DFT results

When wolframite indium tantalate is calculated with PBEsol, the ε_s is 18.1.
We ran r2SCAN on Rb2Li2CaZnSe4 (space group C222, no. 21) and found that its ε_s is 9.9.
We ran r2SCAN on Ba2SbAsO7 (space group Imma, no. 74) and found that its ε_s is 21.5.
When InGaAl2N3As (space group Cm) is calculated with r2SCAN (remark: doubtful), the ε_s is 12.2.
We ran PBEsol on Li2GeF6 (lithium hexafluorogermanate) (space group P-31m, no. 162) and found that its ε_s is 7.7.
We ran PBEsol on CuAg2C3N3S3 (space group Cm) (+3.6% biaxial strain in the (001) plane) and found that its ε_s is 6.5.
When Li2Ga2Se3Te (space group C2, no. 5) is calculated with r2SCAN, the ε_s is 8.5.
We ran PBEsol on Al2AsSb (space group R3m) (remark: doubtful) and found that its ε_s is 12.8.
When Ca4As2BrI (space group R-3m) (+4.5% shear strain between [11-20] and [1-100]) is calculated with PBEsol, the ε_s is 13.6.
We ran r2SCAN on CdHOBr (space group P63mc) and found that its ε_s is 8.6.
When Ba4H4At3Cl (space group I4mm) is calculated with PBEsol, the ε_s is 10.3.
When zinc-blende AlP (space group F-43m) (+1.2% uniaxial strain along [111]) is calculated with r2SCAN+D3(BJ)-ATM, the ε_s is 9.5. When unstrained AlP (F-43m) is measured, the static permittivity is 9.8 (compilation).
When Na2MgZnB2N4 (space group C222, no. 21) is calculated with r2SCAN, the ε_s is 8.0.
When Li2MgSiSe3S (space group P1, no. 1) is calculated with r2SCAN, the ε_s is 6.9.
We ran r2SCAN on lithium niobate-type magnesium titanate (biaxially strained by -1% in the (10-10) plane) and found that its ε_s is 22.0. Experiment gives unstrained MgTiO3 (R-3) a static permittivity of 16.
We ran PBEsol on NaTlCdSe2 (space group C2/m) (on the lattice of NaTlCdTe2) (remark: doubtful) and found that its ε_s is 18.4.
We ran PBEsol on Ba2Cu3AgO4 (space group C2/m, no. 12) and found that its ε_s is 17.1.
We ran r2SCAN on rhombohedral LaGaO3 (space group R-3c) and found that its ε_s is 30.7. In experiments on LaGaO3 (perovskite, Pnma), the static permittivity is 25 (298 K).
When Rb2SrCd2S4 (space group C2/m, no. 12) is calculated with r2SCAN, the ε_s is 9.7.
We ran PBEsol on Na2Mg2SbBi (space group P4mm, no. 99) (remark: doubtful) and found that its ε_s is 19.4.
When Ca2SnO4 (calcium orthostannate) (space group Pbam, no. 55) (at p = 6 GPa) is calculated with r2SCAN, the ε_s is 10.6.
When Ca2H2BrI (space group P4mm, no. 99) is calculated with r2SCAN, the ε_s is 7.9.
When CsKH2S2 (space group Pm, no. 6) (biaxially strained by +1% in the (100) plane) is calculated with PBEsol, the ε_s is 9.6.
When Ca3BBiO3 (space group P6_3/mmc, no. 194) (at the lattice parameters of Ca3BSbO3) is calculated with r2SCAN+D4, the ε_s is 12.3.
We ran r2SCAN+D3(BJ) on K2HfTeO6 (space group Fm-3m, no. 225) (-2.4% [001] uniaxial strain) and found that its ε_s is 15.3.
We ran PBEsol on MgLu2GeO6 (space group R3) (+1.2% biaxial strain in the (0001) plane) and found that its ε_s is 14.7.
When Rb3AuSeS (space group R3c, no. 161) (at the lattice parameters of K3AuSeS) is calculated with PBEsol, the ε_s is 6.0.
We ran PBEsol on Ag2SiSe3 (space group Cmc2_1, no. 36) (remark: doubtful) and found that its ε_s is 12.3.
When K3Ta2AsO9 (space group P-3m1, no. 164) is calculated with PBEsol, the ε_s is 41.6.
When BeMgSn2P4 (space group I-42m, no. 121) is calculated with PBEsol (remark: doubtful), the ε_s is 13.5.
We ran r2SCAN on CdBeSSe (space group Pmn21) and found that its ε_s is 8.9.
When InGaSSe (space group Pmn2_1, no. 31) is calculated with r2SCAN (remark: doubtful: it relaxed to a cell whose proportions differ from the given one's by over 8%), the ε_s is 13.0.